Calculated properties

According to PBEsol, FeCoNiGa (I-4m2) has a lattice parameter along the a axis of 3.696 Å and a c-axis lattice parameter of 6.580 Å.

At the r2SCAN level, Sn substituting for V in TiVMo6 (P4/mmm) (1 in 4) shows a lattice parameter along the a axis of 4.448 Å, a c-axis lattice parameter of 6.271 Å, a doped-site bond distance d_avg, averaged over the 8 nearest neighbours of 2.795 Å and a relative change in mean atomic volume of 1.446 %.

According to r2SCAN, the point defect Ge_Ti in hexagonal TiB2 (1 in 8) has a lattice parameter along the a axis of 3.013 Å, a c-axis lattice parameter of 3.313 Å, a doped-site bond distance d_avg, averaged over the 12 nearest neighbours of 2.444 Å and a relative change in mean atomic volume of 2.034 %.

According to r2SCAN, SrMg2Zn2In2 (R-3m) has a lattice parameter along the a axis of 4.628 Å and a c-axis lattice parameter of 27.41 Å.

At the PBEsol level, the point defect C_N (site 5 of 7) in Hf5ZrVN7 (R3m) (14.3% C) (remark: not the ground state; doubtful) shows a lattice parameter along the a axis of 3.173 Å, a c-axis lattice parameter of 53.81 Å, a doped-site bond distance d_avg, averaged over the 6 nearest neighbours of 2.265 Å and a relative change in mean atomic volume of 1.116 %.

At the r2SCAN level, La2ScGe2 (P4/mbm) shows a lattice parameter along the a axis of 7.562 Å, a c-axis lattice parameter of 4.584 Å, a density ρ of 5.930 g/cc, an average nearest-neighbor distance of 2.921 Å and a shortest interatomic distance d_min of 2.679 Å.

At the r2SCAN+D3(BJ) level, CuO2F2 (C2/m) (remark: doubtful) shows a lattice parameter along the a axis of 6.073 Å and a c-axis lattice parameter of 7.677 Å.

At the r2SCAN level, I substituting for Se (site 1 of 6) in Cd4Se3Te (P3m1) (1 in 18) shows a lattice parameter along the a axis of 4.455 Å, a c-axis lattice parameter of 28.85 Å, a doped-site bond distance d_avg, averaged over the 4 nearest neighbours of 3.067 Å and a relative change in mean atomic volume of 1.968 %.

According to r2SCAN, Fe4RhPt (P2/m) has a lattice parameter along the a axis of 4.120 Å, a lattice parameter b of 4.119 Å, a c-axis lattice parameter of 5.042 Å, a density ρ of 11.08 g/cc, an average nearest-neighbor distance of 2.530 Å and a mean Rh–neighbor distance (14 nearest neighbors) of 2.752 Å.

At the r2SCAN+D3(BJ) level, the point defect As_Te (next to 3 Hf) in Hf2TaSe4Te2 (P3m1) (1 in 8) shows a lattice parameter along the a axis of 3.715 Å, a c-axis lattice parameter of 19.22 Å, a doped-site bond distance d_avg, averaged over the 3 nearest neighbours of 2.642 Å and a relative change in mean atomic volume of -1.187 %.

According to PBEsol, SnSi3CGe3 (Amm2) has a lattice parameter along the a axis of 3.647 Å, a lattice parameter b of 8.206 Å and a c-axis lattice parameter of 9.831 Å.

According to PBEsol, Mn3B4 (Immm) has a lattice parameter along the a axis of 2.917 Å, a lattice parameter b of 2.933 Å, a c-axis lattice parameter of 12.62 Å, a density ρ of 6.397 g/cc, an average nearest-neighbor distance of 1.904 Å and a shortest interatomic distance d_min of 1.702 Å. Experimentally, it has a = 2.96, b = 3.032, c = 12.86 Å (diffraction, on the paper's own axes) and a density of 5.98 g/cm³ (orthorhombic, theoretical density from lattice).

At the PBEsol level, Fe5NiB6 (Amm2) shows a lattice parameter along the a axis of 9.065 Å, a lattice parameter b of 2.797 Å and a c-axis lattice parameter of 7.287 Å.

At the r2SCAN level, the point defect Sb_Te (site 1 of 2) in Ag2In2SeTe3 (C2) (1 in 12) shows a lattice parameter along the a axis of 14.01 Å, a lattice parameter b of 6.441 Å, a c-axis lattice parameter of 6.382 Å, a doped-site bond distance d_avg, averaged over the 4 nearest neighbours of 2.762 Å and a relative change in mean atomic volume of -0.300 %.

According to r2SCAN, Ag substituting for Zn (site 1 of 3) in CaZn11 (I41/amd) (1 in 22) has a lattice parameter along the a axis of 10.56 Å, a c-axis lattice parameter of 6.710 Å, a doped-site bond distance d_avg, averaged over the 12 nearest neighbours of 2.836 Å and a relative change in mean atomic volume of 0.750 %.

At the r2SCAN level, the point defect Pb_Tl in TlGaO2 (Ima2) (1 in 8) shows a lattice parameter along the a axis of 5.775 Å, a lattice parameter b of 8.078 Å, a c-axis lattice parameter of 5.370 Å, a doped-site bond distance d_avg, averaged over the 3 nearest neighbours of 2.446 Å and a relative change in mean atomic volume of -0.263 %.